Simulation summary

Compound & Symmetry & System & observed & Method & Remark & Result \\
\hline
orthorhombic copper(II) telluride & - & +1.5% (001) biaxial strain & unstrained CuTe (Pmmn): volume = 21.37 Å³/atom (diffraction) & HSE06+D3(BJ) & - & volume per atom 20.8 Å3/atom \\
Au$_3$Li & No. 123 & - & - & PBEsol & - & lowest q = 0 optical phonon frequency ν$_{opt}$ (minus sign if imaginary) 48.37 cm-1; phonon-limited basal-plane resistivity at room temperature 3.261 μΩ·cm; phonon-induced electrical resistivity in the c direction at room temperature 8.150 μΩ·cm; electron-phonon coupling parameter 0.247; mean free path l$_e$ of conduction electrons at room temperature 25.48 nm \\
YMnPb & No. 194 & lattice fixed to that of ScMnPb & - & rev-vdW-DF2 & - & density of states N(E) averaged over approximately E$_F$ ± 0.2 eV 0.836 states/eV per atom; electron spin polarization in an energy window around E$_F$ -53.00 %; largest atomic spin magnetic moment 3.096 μB \\
tungsten triselenide (WSe$_3$) & No. 221 & +1.6% (001) biaxial strain & - & PBEsol & doubtful & lowest q = 0 optical phonon frequency ν$_{opt}$ (minus sign if imaginary) -70.73 cm-1 \\
RuCu3 & P-6m2 & - & - & HSE06 & - & lowest q = 0 optical phonon frequency ν$_{opt}$ (minus sign if imaginary) 72.89 cm-1 \\
NaO$_2$Cl & No. 15 & - & formation enthalpy = -73.85 kcal/mol (298 K) & LDA & doubtful: it includes the strain energy of another functional's geometry & ΔH$_f$ -0.93 eV per atom \\
SiH$_3$I & No. 31 & - & - & LDA & - & lowest q = 0 optical phonon frequency ν$_{opt}$ (minus sign if imaginary) 42.03 cm-1 \\
W$_2$CrSe$_4$Te$_2$ & No. 156 & [0001] axis strained uniaxially by -2.4% & - & HSEsol & not the ground state; doubtful & calculated direct band gap 1.176 eV \\
Ta$_4$ZnGeC$_2$ & No. 187 & - & - & rSCAN & - & ΔH$_f$ -0.51 eV per atom \\
aluminium tantalate (AlTaO$_4$) & No. 88 & - & - & r²SCAN & without LO-TO splitting & top zone-centre optical mode 835 cm-1 \\
In4Al4NAs7 & R3m & at 2 GPa & - & PBEsol & without LO-TO splitting & top zone-centre optical mode 698 cm-1 \\
CsCu$_2$BiCl$_6$ & No. 148 & - & - & PBEsol & - & lowest q = 0 optical phonon frequency ν$_{opt}$ (minus sign if imaginary) 22.80 cm-1; one-third of the trace of the high-frequency dielectric tensor 3.642; isotropically averaged refractive index n(λ → ∞) 1.908; birefringence (n$_e$ − n$_o$) -0.365 \\